Calculated properties

CrVO4-type PVO4 in Cmcm / DFT-r2SCAN (remark: not the ground state) / lattice parameter along the a axis 5.226 Å / unit-cell parameter b 7.791 Å / unit-cell edge length c 6.341 Å; vs measured: a = 5.232, b = 7.774, c = 6.285 Å (diffraction, on the paper's own axes)
orthorhombic SrLaAgSeTe2 in Cmcm, #63 / DFT-HSE06 / lattice parameter along the a axis 4.496 Å / unit-cell parameter b 14.66 Å / unit-cell edge length c 11.23 Å
orthorhombic CaNi3Ag2 in Cmmm, #65 / DFT-r2SCAN / lattice parameter along the a axis 5.076 Å / unit-cell parameter b 8.802 Å / unit-cell edge length c 4.296 Å / theoretical density 7.474 g/cm^3 / average distance from each atom to its closest neighbor 2.625 Å / average distance from Ag to its 6 nearest neighbors 2.600 Å
monoclinic Ag5Al in Cm, #8 / DFT-r2SCAN / lattice parameter along the a axis 10.60 Å / unit-cell parameter b 2.930 Å / unit-cell edge length c 6.786 Å
tetragonal Sc3Ru2Ni in P4/mmm, #123 / DFT-r2SCAN / lattice parameter along the a axis 3.201 Å / unit-cell edge length c 9.406 Å / theoretical density 6.816 g/cm^3 / average distance from each atom to its closest neighbor 2.734 Å / minimum nearest-neighbour distance 2.714 Å
tetragonal Ti2NbZn in I4/mmm, #139 / DFT-r2SCAN / lattice parameter along the a axis 3.966 Å / unit-cell edge length c 8.322 Å
orthorhombic FeB in Cmcm, #63, Au at the Fe position (AuFe), 1 in 12 / DFT-r2SCAN / lattice parameter along the a axis 2.970 Å / unit-cell parameter b 7.656 Å / unit-cell edge length c 2.954 Å / ⟨d⟩ from the doped site to its 7 NNs 2.300 Å / relative variation of the volume per atom 4.196 %
Ta in Im-3m, Y substituting for Ta, 3.12% Y / DFT-r2SCAN / lattice parameter along the a axis 3.320 Å / ⟨d⟩ from the doped site to its 8 NNs 2.963 Å / relative variation of the volume per atom 1.169 %
rhombohedral Zr3Pt4 in R-3, #148, Co at the Pt position (CoPt) (site 1 of 3), 1 in 16 / DFT-r2SCAN / lattice parameter along the a axis 12.55 Å / unit-cell edge length c 5.539 Å / ⟨d⟩ from the doped site to its 8 NNs 2.715 Å / relative variation of the volume per atom -1.171 %
rhombohedral Sc4S in R-3m, #166 / DFT-r2SCAN / lattice parameter along the a axis 3.435 Å / unit-cell edge length c 33.52 Å
CuAu-ordered CuInS2 in P-4m2, #115, Na at the In position (NaIn), 1 in 8 / DFT-r2SCAN / lattice parameter along the a axis 3.941 Å / unit-cell edge length c 5.498 Å / ⟨d⟩ from the doped site to its 4 NNs 2.622 Å / relative variation of the volume per atom 0.621 %
moissanite-6H (SiC), Au at the Si position (AuSi) (site 3 of 3), 1 in 24 / DFT-r2SCAN / lattice parameter along the a axis 3.090 Å / unit-cell edge length c 15.26 Å / ⟨d⟩ from the doped site to its 4 NNs 2.131 Å / relative variation of the volume per atom 1.791 %
cubic CrFeCoGa in F-43m, #216 / DFT-PBEsol / lattice parameter along the a axis 5.632 Å / theoretical density 8.793 g/cm^3 / average distance from each atom to its closest neighbor 2.439 Å / minimum nearest-neighbour distance 2.439 Å; vs measured: a = 5.79 Å (polycrystal, 295 K, X-ray diffraction)
trigonal ZrSn3S5Te3 in P3m1, #156, I at the S position (IS) (site 1 of 5), 1 in 15 / r2SCAN+D3(BJ) / lattice parameter along the a axis 3.842 Å / unit-cell edge length c 25.45 Å / ⟨d⟩ from the doped site to its 3 NNs 3.069 Å / relative variation of the volume per atom 3.063 %
trigonal Zr3Nb2MoN6 in P3m1, #156, Ti at the Nb position (TiNb) (site 2 of 2), 1 in 8 / DFT-r2SCAN / lattice parameter along the a axis 3.053 Å / unit-cell edge length c 16.58 Å / ⟨d⟩ from the doped site to its 6 NNs 2.209 Å / relative variation of the volume per atom -0.392 %
monoclinic Ti5Se8 in C2/m, #12 / DFT-r2SCAN / lattice parameter along the a axis 12.04 Å / unit-cell parameter b 7.226 Å / unit-cell edge length c 8.623 Å
orthorhombic ordered Sn0.25Si1.25Ge0.5C in Pmm2, #25, B at the C position (BC) (site 1 of 4), 1 in 16 / DFT-r2SCAN / lattice parameter along the a axis 3.411 Å / unit-cell parameter b 3.406 Å / unit-cell edge length c 14.88 Å / ⟨d⟩ from the doped site to its 4 NNs 2.021 Å / relative variation of the volume per atom 0.780 %
monoclinic Pd4Cu3In2 in C2/m, #12 / DFT-r2SCAN / lattice parameter along the a axis 8.254 Å / unit-cell parameter b 4.068 Å / unit-cell edge length c 8.197 Å
hexagonal YPd3Al2 in P63/mmc, #194 / DFT-r2SCAN / lattice parameter along the a axis 4.329 Å / unit-cell edge length c 12.69 Å
α-MoB2 in P6/mmm, #191 / DFT-r2SCAN / lattice parameter along the a axis 3.023 Å / unit-cell edge length c 3.309 Å; vs measured: a = 3.05, c = 3.11 Å (C32)
Co2Cu5 in Immm / DFT-PBEsol / lattice parameter along the a axis 2.451 Å / unit-cell parameter b 3.609 Å / unit-cell edge length c 17.51 Å / theoretical density 9.341 g/cm^3 / average distance from each atom to its closest neighbor 2.451 Å / average distance from Co to its 12 nearest neighbors 2.498 Å
Li7TaO6 in R3, Si substituting for Li (site 3 of 3), 3.57% Si / DFT-HSE06 / lattice parameter along the a axis 5.517 Å / unit-cell edge length c 14.74 Å / relative variation of the volume per atom 3.333 %
V5RuGe2 in P-4m2 / DFT-r2SCAN / lattice parameter along the a axis 4.706 Å / unit-cell edge length c 4.758 Å
HfZrTa2Se8 in Cm, Sb substituting for Se (site 6 of 8), 1 in 16 / r2SCAN+rVV10 / lattice parameter along the a axis 25.76 Å / unit-cell parameter b 3.614 Å / unit-cell edge length c 6.297 Å / ⟨d⟩ from the doped site to its 3 NNs 2.828 Å / relative variation of the volume per atom 0.821 %